When trigonal Fe2Mn in P-3m1 ((0001) in-plane biaxial strain of -4.5%, no out-of-plane cell relaxation) is calculated with DFT (LDA), the density of states within about 0.2 eV of the Fermi level is 1.424 states/eV per atom, the mean Fermi velocity is 3.353 10⁵ m/s, the energy relative to the unstrained cell is 120.9 meV/atom and the mean in-plane stress, positive in tension is -49.42 GPa.

When orthorhombic InCa2 in Pnma (-2% equibiaxial strain in (001)) is calculated with DFT-PBEsol, the volume is 30.0 Å³/atom. In the lab, unstrained InCa2 (Pnma) shows a volume of 32.53 Å³/atom (diffraction).

We ran DFT-PBE on an isolated sheet of W2HfS3Se3 and found that its calculated band gap is 0.33 eV.

We ran LDA+SOC on tetragonal NbScGe4 in I422 and found that its calculated band gap is 0.00 eV.

When a sheet of TlI (+0.5% biaxial strain in its plane) is calculated with HSE06@PBE, the calculated smallest direct gap is 3.357 eV.

When Ge2ZrNbO6 in Amm2 is calculated with DFT-PBE, the volume is 14.1 Å³/atom.

We ran GW (G0W0 from PBE) on orthorhombic SnOsS in Pmn2_1 and found that its calculated band gap is 0.80 eV.

We ran DFT-r2SCAN on orthorhombic PtTaSi2 in Pmn2_1 and found that its volume is 14.7 Å³/atom.

We ran DFT-r2SCAN on trigonal NiAgCo in P3m1 (under uniaxial strain of -2.25% in the [0001] direction) (remark: doubtful) and found that its net moment is 0.00 μB/atom.

When hexagonal Sn6Mn6Hf in P6/mmm is calculated with DFT-r2SCAN, the density of states within about 0.4 eV of the Fermi level is 0.672 states/eV per atom, the spin polarisation near the Fermi level is -38.45 % and the largest spin moment on one atom is 3.607 μB. Experimentally, it has an ordered moment of 2.18 μB (powder, for Mn, 2 K, neutron diffraction).

When hexagonal VBaS3 is calculated with DFT-PBE, the net moment is 0.15 μB/atom.

When tetragonal ordered In0.5Ga0.5N in I-42d is calculated with DFT-PBE, the energy of formation is -0.13 eV/atom.

When B8 AlP ((0001) in-plane biaxial strain of +1%, no out-of-plane cell relaxation) is calculated with GFN1-xTB (tight binding), the energy relative to the unstrained cell is 2.096 meV/atom and the mean in-plane stress, positive in tension is 1.725 GPa.

We ran PET-OMat-S (machine-learned potential) on orthorhombic Te2V2O9 in Fdd2 (+3% equibiaxial strain in (001)) and found that its volume is 14.7 Å³/atom. In the lab, unstrained Te2V2O9 (Fdd2) shows a volume of 13.21 Å³/atom (diffraction).

When cubic K2SeBr6 in Fm-3m is calculated with revPBE, the calculated smallest direct gap is 1.917 eV.

We ran DFT (LDA) on dhcp Al in P6_3/mmc (remark: without LO-TO splitting) and found that its top optical phonon is 317 cm-1.

When cubic BiHgMg in F-43m is calculated with r2SCAN+D3(BJ), the volume is 27.8 Å³/atom.

When monoclinic AlGa2In3N6 in Cm is calculated with DFT-r2SCAN, the hole mass (harmonic mean over directions) is 0.360 m_e.

When monoclinic Mn5O8 in C2/m (-1% equibiaxial strain in (001)) is calculated with DFT-PBEsol (remark: doubtful: this method may have relaxed the cell to another structure than the given one), the net moment is 0.08 μB/atom.

When orthorhombic NiCoFe14 in Cmmm (+1% equibiaxial strain in (001)) is calculated with DFT-PBE, the net moment is 2.29 μB/atom.

We ran MACE-MPA-0 (machine-learned potential) on trigonal ordered CdS0.5Se0.5 in P3m1 (P3m1-type order, 33% pairs of dissimilar atoms) and found that its energy of formation is -0.64 eV/atom.

We ran DFT (LDA) on an isolated sheet of MoS2 (at the lattice parameters of MoSe2) and found that its lowest optical phonon at the zone centre (negative if imaginary) is 276.7 cm⁻¹.

When rhombohedral ordered LiTa0.5Nb0.5S3 in R3 is calculated with HSE06@PBE, the calculated band gap is 1.41 eV.

We ran rev-vdW-DF2 on monoclinic C11Si in Cm (remark: doubtful: it includes the strain energy of another functional's geometry) and found that its energy of formation is 0.29 eV/atom.

We ran DFT (LDA) on B2 RuTa in Pm-3m and found that its volume is 15.1 Å³/atom. In the lab, it shows a volume of 16.19 Å³/atom (diffraction).

When trigonal NiPtRu2 in P3m1 (-0.5% equibiaxial strain in (0001)) is calculated with optB88-vdW, the calculated band gap is 0.00 eV.

We ran WC on cubic GaMo in P2_13 and found that its calculated band gap is 0.00 eV.

When rock-salt ZnTe in Fm-3m is calculated with DFT-PBE, the density is 6.723 g/cm³, the mean distance to the nearest neighbour is 2.878 Å, the lattice constant a is 5.755 Å and the mean distance from the Zn site to its 6 nearest neighbours is 2.878 Å. In experiments on ZnTe (zincblende, F-43m), the density is 5.6 g/cm³ (300 K).

When hexagonal BN in P-6m2 (+4.5% equibiaxial strain in (0001)) is calculated with GFN1-xTB (tight binding) (remark: doubtful), the mean electron mass is 1.59 m_e.

When MgGeO3 ilmenite is calculated with DFT-PBEsol (remark: doubtful), the hole mass (harmonic mean over directions) is 2.033 m_e.

We ran DFT-PBE on tetragonal ZnF2 (+0.75% [001]/[100] shear strain) and found that its calculated smallest direct gap is 3.527 eV. When unstrained ZnF2 (P42/mnm) is measured, the band gap is 7.0 eV.

When rhombohedral GaBiO3 in R-3 is calculated with DFT-PBEsol, the mean electron mass is 0.96 m_e.